Simulation summary

When Zn7NiMg2O10 (space group Cm) is calculated with r2SCAN, the net magnetization is 0.10 Bohr magnetons per atom.
We ran HSE06 on Mn3Ba2As2O2 (space group I-4m2) ([110] axis strained by -3%, remaining dimensions unchanged) and found that its net magnetization is 0.54 Bohr magnetons per atom.
We ran BLYP+U on infinite-layer CoCaO2 (space group P4/mmm) (under uniaxial strain of -1.6% in the [100] direction) and found that its net magnetization is 0.65 Bohr magnetons per atom.
We ran PBE+U on RbNaMnO3 (space group Cmcm) and found that its net magnetization is 0.00 Bohr magnetons per atom.
We ran PBEsol on a two-dimensional crystal of MoVSeTe3 and found that its net magnetization is 0.15 Bohr magnetons per atom.
We ran PBE on RuCo (space group C2/m) (+2.25% uniaxial strain along [010]) and found that its net magnetization is 0.53 Bohr magnetons per atom.
We ran PBE on nickel (Ni) (space group Fm-3m) (remark: doubtful) and found that its net magnetization is 0.59 Bohr magnetons per atom. As measured, it has a saturation moment per atom of 0.606 μB (at absolute zero).
When LiNbO3-type FeInO3 is calculated with PBEsol (remark: not the ground state), the net magnetization is 0.61 Bohr magnetons per atom.
When SnFeRu2 (space group Fm-3m) is calculated with r2SCAN, the net magnetization is 1.09 Bohr magnetons per atom. Measurements on it find a saturation moment per atom of 0.825 μB (Heusler, 77 K, in a field of 7 kOe).
We ran PBEsol on VWZr2O8 (space group Cmmm) (under biaxial strain of -1.5% in the (001) plane, other dimensions fixed) and found that its net magnetization is 0.25 Bohr magnetons per atom.
We ran PBE+U on GdNaRb2F6 (space group I4/m) and found that its net magnetization is 0.70 Bohr magnetons per atom.
We ran PBEsol on Sr2TiRuO6 (space group I4/m) and found that its net magnetization is 0.18 Bohr magnetons per atom.
We ran PBEsol on InCuAgNi (space group Pmmm) (keeping the PtAgCuIn lattice) and found that its net magnetization is 0.00 Bohr magnetons per atom.
When inverse Heusler NiFe2Si (at p = 15 GPa) is calculated with MS2, the net magnetization is 1.22 Bohr magnetons per atom. As measured, NiFe2Si (inverse Heusler, Hg2CuTi type, F-43m) at ambient pressure has a saturation moment per atom of 1.025 μB (SQUID magnetometry).
When MnGa2S4 (space group I-4) (spins ferromagnetic) is calculated with PBEsol, the net magnetization is 0.71 Bohr magnetons per atom.
When half-Heusler ErNiSb (space group F-43m) (-2.25% biaxial strain in the (001) plane) is calculated with RPBE, the net magnetization is 0.98 Bohr magnetons per atom.
When V2SnPtSe8 (space group P3m1) (-2% (0001) biaxial strain) is calculated with rev-vdW-DF2, the net magnetization is 0.18 Bohr magnetons per atom.
We ran PBEsol on Pt6VSi6 (space group P6/mmm) (at p = 10 GPa) and found that its net magnetization is 0.18 Bohr magnetons per atom.
When MnMoB2 (space group I4_1md) is calculated with PBE, the net magnetization is 0.45 Bohr magnetons per atom.
When VNaO2 (space group C2/m) is calculated with LDA, the net magnetization is 0.00 Bohr magnetons per atom.
When NiPtFeMn (space group Pmmm) is calculated with PBE, the net magnetization is 1.80 Bohr magnetons per atom.
We ran WC on fct iron platinum (at p = 20 GPa) and found that its net magnetization is 1.59 Bohr magnetons per atom. In the lab, FePt (P4/mmm) at ambient pressure shows a net moment of 1.7 μB/atom.
We ran PBEsol on Mn3MgLi2O8 (space group R-3m) and found that its net magnetization is 0.64 Bohr magnetons per atom. When Mn3MgLi2O8 (P4332) is measured, the net moment is 0.643 μB/atom (roughly, at 1.8 K, by magnetisation measurements, on a polycrystal).
We ran LAK on VTa2NbO8 (space group Cmm2) and found that its net magnetization is 0.33 Bohr magnetons per atom.
When Al2CoNi2Pt (space group P4mm) is calculated with PBE, the net magnetization is 0.24 Bohr magnetons per atom.
When Cs3CrF6 (space group Fm-3m) is calculated with PBE+U, the net magnetization is 0.30 Bohr magnetons per atom.
We ran LDA on HfCrN2 (space group P4/mmm) and found that its net magnetization is 0.69 Bohr magnetons per atom.
When Ru4CoPtNi2 (space group P4/mmm) is calculated with PBE, the net magnetization is 0.34 Bohr magnetons per atom.
We ran PBE+U on Cr4Ba3O9 (space group R-3) and found that its net magnetization is 0.00 Bohr magnetons per atom.
We ran PBE on Co2Te3 (space group R-3) and found that its net magnetization is 0.13 Bohr magnetons per atom.
We ran LAK on Cr3Ta3N4 (space group P4mm) (keeping the Ta3W3N4 lattice) and found that its net magnetization is 0.67 Bohr magnetons per atom.
When Ga2Co3Ag2Fe3 (space group P4mm) (keeping the Fe3Rh2Co3Ga2 lattice) is calculated with PBE, the net magnetization is 1.24 Bohr magnetons per atom.